Simulation summary

formula & symmetry & case & experiment & theory & remark & result \\
\hline
RhMn$_{2}$Te$_{6}$ & C2/m & - & - & r2SCAN+rVV10 & - & density 7.05 g/cc; E$_{hull}$ (compound itself excluded from the hull) 24 meV per atom; crystal binding energy relative to isolated atoms 3.50 eV atom⁻¹; electronic density of states at the Fermi level N(E$_{F}$) 0.40 per eV per atom \\
YAgCd2 & Cmcm & - & - & r2SCAN+rVV10 & - & volume per atom 22.1 Å^3/atom \\
Y$_{4}$CaO$_{6}$ & Cmcm & - & - & r2SCAN meta-GGA & - & volume per atom 14.0 Å^3/atom \\
Sc$_{5}$La$_{3}$O$_{12}$ & Ia-3d & - & - & HSE06 hybrid DFT & - & calculated smallest direct band-gap energy E$_{g}$,dir 5.23 eV; calculated SOC-corrected band gap 5.22 eV; density 4.88 g/cc; E$_{hull}$ (compound itself excluded from the hull) 70 meV per atom \\
Si$_{3}$As$_{4}$(001) surface & I-42m & - & - & band alignment in G0W0 (on r2SCAN's bands) & - & IP (G0W0) 5.52 eV; depth of the G0W0 conduction band minimum below the vacuum level at the most stable surface 4.61 eV \\
IrMn$_{3}$Zr$_{2}$(11-20) surface & R-3m & - & - & r2SCAN meta-GGA & - & surface formation energy 2.12 J/m^2 \\
InSb$_{2}$Se(310) surface & P4/mmm & - & - & r2SCAN+rVV10 & - & surface formation energy 0.46 J/m^2 \\
Ga$_{2}$Si$_{2}$O$_{7}$ & P2$_{1}$/c & element: Si & - & r2SCAN meta-GGA & - & average screening contribution to the Si 2p3/2 shift 2.31 eV \\
Hf4AlC3 & P63/mmc & - & - & r2SCAN meta-GGA & - & magnetization M 0.00 Bohr magnetons per atom \\
Nb$_{7}$B$_{4}$C$_{4}$ & Immm & - & - & r2SCAN meta-GGA & - & magnetization M 0.00 Bohr magnetons per atom \\
TcCoSb$_{2}$O$_{6}$(111) surface & C2/c & - & - & RPBE & relaxed again to a volume 9% larger than its try's & ΔE_H$_{2}$O* (RPBE) -0.49 eV \\
Sc5As4Te & Immm & - & - & r2SCAN meta-GGA & - & formation energy -1.55 eV atom⁻¹ \\
Al$_{2}$Sr$_{3}$N$_{4}$ & Pnna & - & - & HSE06 hybrid DFT & - & calculated band gap 3.06 eV \\
Ne$_{63}$Tl & Fm-3m & - & - & r2SCAN meta-GGA & - & density 1.94 g/cc; E$_{hull}$ (compound itself excluded from the hull) 42 meV per atom; crystal binding energy relative to isolated atoms 0.03 eV atom⁻¹; electronic density of states at the Fermi level N(E$_{F}$) 0.24 per eV per atom \\
In$_{2}$HgCu$_{2}$S$_{5}$ & Cm & - & - & r2SCAN meta-GGA & - & density 5.39 g/cc; E$_{hull}$ (compound itself excluded from the hull) 13 meV per atom; crystal binding energy relative to isolated atoms 3.32 eV atom⁻¹ \\
TaMn2 & Cm & no spin & TaMn2 (P63/mmc): volume 13.26 Å³/atom (diffraction) & r2SCAN meta-GGA & - & volume per atom 12.9 Å^3/atom \\
Ni$_{5}$SbSe$_{2}$ & I4/mmm & - & - & r2SCAN+rVV10 & - & calculated band gap 0.00 eV \\
ZnP$_{2}$ & C2/c & - & ZnP2 (β, monoclinic, P21/c): density 3.55 g/cm³ & r2SCAN+rVV10 & - & density 3.75 g/cc; E$_{hull}$ (compound itself excluded from the hull) 18 meV per atom; crystal binding energy relative to isolated atoms 3.22 eV atom⁻¹ \\
ScTi63 & Fmm2 & - & - & r2SCAN meta-GGA & - & shear modulus of elasticity 54 GPa; modulus of elasticity 140 GPa \\
NbCuO$_{3}$ & C2/m & - & - & r2SCAN meta-GGA & - & magnetization M 0.00 Bohr magnetons per atom \\
Zr$_{4}$CN$_{3}$ & R-3m & - & - & r2SCAN meta-GGA & - & volume per atom 12.3 Å^3/atom \\
Ga$_{11}$ZnCo$_{4}$(111) surface & P2/m & - & - & RPBE & on the CoGa2 side of (111), next to Co & dissociation barrier of adsorbed H$_{2}$ (RPBE) 0.12 eV; E$_{TS}$ for H$_{2}$ dissociation in RPBE -0.35 eV; DFT-RPBE energy of side-by-side H$_{2}$ dissociation products -0.37 eV \\
In$_{6}$Pt$_{4}$Ca(110) surface & I-42m & - & - & the study of adsorption in HSE06+D4 (starting from r2SCAN's structures) & - & H adsorption energy (HSE06+D4) -0.75 eV; CO adsorption energy (HSE06+D4) -1.68 eV; E$_{ads}$(H) − E$_{ads}$(CO) (HSE06+D4) 0.94 eV \\
Al$_{16}$Mg$_{7}$SrGe$_{8}$N$_{32}$ & I-42m & - & - & r2SCANh & - & magnetization M 0.00 Bohr magnetons per atom \\